Formula  Symmetry  System  Method  Remark  Mean atomic volume [Å^3/atom]  measured
WZrSe3Te  No. 164  -  rev-vdW-DF2  -  24.0  -
Ni8Si  No. 139  -  HSE06  doubtful  10.9  -
antiperovskite Ca3SnO  No. 221  -1.5% uniaxial strain along [111]  HSE06  -  22.3  unstrained Ca3SnO (Pm-3m): volume = 22.59 Å³/atom (diffraction)
Hf3Mn2Pd  P4/mmm  +2% biaxial strain in the (110) plane  SevenNet-0 (machine-learned potential)  -  16.8  -
Ag4Cu3Al  No. 139  +3.6% uniaxial strain along [001]  SevenNet-0 (machine-learned potential)  -  15.4  -
YAl3B2N6  P3m1  at 10 GPa  PBEsol  -  9.5  -
open-framework Si (Si24)  -  -  PET-OMat-S (machine-learned potential)  -  22.0  Si (Fd-3m): volume = 20.02 Å³/atom (diffraction)
NbMo  No. 221  -  PET-OMat-S (machine-learned potential)  -  16.9  -
CrFeNi6  No. 123  -  MEAM (force field)  -  11.2  -
PbCaZnS3  Cmcm  -  PET-MAD-S 1.6 (machine-learned potential)  -  23.4  -
Cr6WSi  Pm-3  -  r2SCAN  -  12.1  -
Ba2CaScTi2O9  No. 164  -  mBEEF  -  13.1  -
Ta5Ag3  No. 12  -0.8% biaxial strain in the (010) plane  MACE-MPA-0 (machine-learned potential)  -  17.6  -
Pb4SnSe3Te2  I4mm  +1% biaxial strain in the (001) plane  GFN1-xTB (tight binding)  -  27.5  -
YAgSi  No. 194  -  PBEsol  -  20.0  -
KSnAs  No. 186  -  LDA  -  29.4  volume = 31.21 Å³/atom (diffraction)